Computed values

Sr2GeTe3 (space group P-3m1); SevenNet-0 (machine-learned potential) (remark: without LO-TO splitting); highest phonon wavenumber at q = 0 (without LO–TO splitting) 158 1/cm
Cu3Se2 (space group P-421m), +0.75% biaxial strain in the (001) plane; DFT (PBE); D(E) averaged from about 0.2 eV below to about 0.2 eV above E_F 0.839 states/eV per atom
rock-salt hafnium monocarbide (space group Fm-3m), -2% uniaxial strain along [001]; DFT (PBE); lowest optical phonon frequency at Γ (imaginary shown as negative) 411.0 1/cm
RuCo3Ge2Si2 (space group Cm); DFT (PBEsol); shortest Ge–X distance (X in the first shell) 2.323 Å; longest Ge–neighbour distance in the first coordination sphere 2.929 Å
silicon dioxide (space group C2/c), -4.5% uniaxial strain along [010], other dimensions held; MACE-MPA-0+D3(BJ) (machine-learned potential); elastic strain energy 7.472 meV/atom; uniaxial stress (+ tensile, − compressive) -3.768 GPa
Zr2N2S (space group P63/mmc); DFT (r2SCAN); atomic volume 14.6 Å3/atom; vs experiment: volume 14.47 Å³/atom (diffraction)
LuInO3 (space group P63/mmc); DFT (PBE); formation enthalpy -2.54 eV/atom
Co2PdFe (space group P21/m), -2.25% biaxial strain in the (001) plane, other dimensions held; DFT (PBEsol); net magnetization 1.54 Bohr magnetons per atom
HfZrBr8 (space group P2); HSE06@PBE; calculated lowest direct bandgap 4.254 eV
rock-salt lanthanum monosulphide; revPBE; D(E) averaged from about 0.2 eV below to about 0.2 eV above E_F 0.472 states/eV per atom; ⟨v_F⟩ 8.503 10⁵ m/s
Nb3V3Fe2 (space group R3m); vdW-DF-cx; calculated E_gap 0.00 eV
Na2Fe2C2O7 (space group P-31c); DFT (r2SCAN); highest spin magnetic moment among all atomic sites 3.540 Bohr magnetons
marcasite-type osmium diphosphide, +1.6% uniaxial strain along [010]; HSE03; calculated E_gap 1.29 eV; vs experiment: unstrained OsP2 (Pnnm): band gap 1.13 eV (powder, 298 K, diffuse reflectance)
sellaite (magnesium difluoride), -0.8% biaxial strain in the (001) plane; GW (G0W0@PBE); calculated lowest direct bandgap 11.21 eV; vs experiment: unstrained MgF2 (P42/mnm): band gap 12.0 eV
Ga8P3NAs4 (space group R3m); DFT (PBEsol) (remark: doubtful); G_Hill 47.61 GPa; aggregate Young's modulus Y (VRH) 119.2 GPa; elastic constant C11 151.4 GPa; elastic constant C12 47.77 GPa; elastic constant C13 39.07 GPa; elastic constant C33 166.2 GPa
Mg2Hg3SeTe4 (space group Imm2); DFT (PBE); direction-averaged hole mass m_h (harmonic mean) 0.130 m_e